We ran r2SCAN on C1 K2 N2 (C2/m, #12) and found that its magnetization M is 0.0 μB per atom.

We ran r2SCAN+rVV10 on Ga1 Hg1 Sb1 Te1 (P222$_{1}$, #17) and found that its magnetization M is 0.0 μB per atom.

When C16 O48 Rh1 Ti7 (P$\bar{1}$, #2) is calculated with r2SCAN (remark: the magnetic order is undecided), the magnetization M is 0.0 μB per atom.

We ran r2SCAN on nickeline (NiAs) and found that its magnetization M is 0.0 μB per atom.

When Al1 Ta1 Zn2 (P4/mmm, #123) is calculated with r2SCAN, the magnetization M is 0.0 μB per atom.

We ran r2SCAN on Ca1 Fe1 Si1 (P4/nmm, #129) and found that its magnetization M is 0.0 μB per atom.

When F1 Sb1 Sr1 Zn1 (P4/nmm, #129) is calculated with r2SCAN, the magnetization M is 0.0 μB per atom.

We ran r2SCAN+rVV10 on Cd11 Mg1 Se16 Zn4 (I$\bar{4}$2m, #121) and found that its magnetization M is 0.0 μB per atom.

When ordered Hf$_{0.5}$Zr$_{0.5}$Mo$_{2}$ (F$\bar{4}$3m, #216) is calculated with r2SCAN, the magnetization M is 0.0 μB per atom.

We ran r2SCAN+rVV10 on Au1 Nb2 Se6 (C2/m, #12) and found that its magnetization M is 0.0 μB per atom.

When Ag1 C6 F5 (Cmcm, #63) is calculated with r2SCAN+rVV10, the magnetization M is 0.0 μB per atom.

When In4As3Te (I-42m) is calculated with r2SCAN+rVV10, the magnetization M is 0.0 μB per atom.

We ran r2SCAN on B3 Hf2 (Cmcm, #63) and found that its magnetization M is 0.0 μB per atom.

We ran r2SCANh on ordered Mg$_{2}$Sn$_{0.0625}$Si$_{0.9375}$ (Im$\bar{3}$m, #229) and found that its magnetization M is 0.0 μB per atom.

We ran HSE06 on Gd1 O3 Ti1 (Pnma, #62) and found that its magnetization M is 1.2 μB per atom. As measured, it has a saturation moment per atom of 1.2 μB (single crystal, magnetometry).

We ran LDA on In1 O2 Pb1 (R$\bar{3}$m, #166) and found that its magnetization M is 0.0 μB per atom.

When Sr15Sc32SnO64 (Fmm2) is calculated with r2SCAN, the magnetization M is 0.0 μB per atom.

We ran r2SCAN on F6 Ge1 Li2 (P321, #150) and found that its magnetization M is 0.0 μB per atom.

We ran r2SCAN+rVV10 on α-Sc and found that its magnetization M is 0.7 μB per atom.

When Cd2 Mg1 O4 Zn1 (Imma, #74) is calculated with r2SCAN+rVV10, the magnetization M is 0.0 μB per atom.

We ran r2SCANh on Bi16 Lu1 O48 Sc15 (R3, #146) and found that its magnetization M is 0.0 μB per atom.

We ran r2SCAN on Ba1 O1 Te1 Zn1 (Cmcm, #63) and found that its magnetization M is 0.0 μB per atom.

We ran HSE06 on orthorhombic FeGaO$_{3}$ and found that its magnetization M is 0.0 μB per atom. As measured, it has a saturation moment per atom of 0.09 μB (orthorhombic Pc2_1n, ceramic, 5 K, vibrating sample magnetometry).

We ran r2SCAN+U on Ni1 O32 Sr3 V12 (Cm, #8) (remark: the magnetic order is undecided) and found that its magnetization M is 0.0 μB per atom.

We ran r2SCAN+rVV10 on PF5 (P63/mmc) and found that its magnetization M is 0.0 μB per atom.

When Al1 O3 V1 (R$\bar{3}$, #148) is calculated with r2SCAN+U+rVV10 (remark: the magnetic order is undecided), the magnetization M is 0.0 μB per atom.

When O9 Pb1 V4 (P4/n, #85) is calculated with r2SCAN+U, the magnetization M is 0.0 μB per atom.

We ran r2SCAN+rVV10 on Au1 Cu16 Hg8 S8 Si7 Te24 (P1, #1) and found that its magnetization M is 0.0 μB per atom.

When Ho5 Sb1 Te5 (C2/m, #12) is calculated with r2SCAN+rVV10 (remark: 4f moments left out), the magnetization M is 0.0 μB per atom.

We ran r2SCAN+rVV10 on As1 Bi3 Ga4 (I$\bar{4}$2m, #121) and found that its magnetization M is 0.0 μB per atom.

We ran HSE06 on cubic perovskite SrSiO$_{3}$ and found that its magnetization M is 0.0 μB per atom.

When KSbO3 (R-3) is calculated with r2SCAN, the magnetization M is 0.0 μB per atom.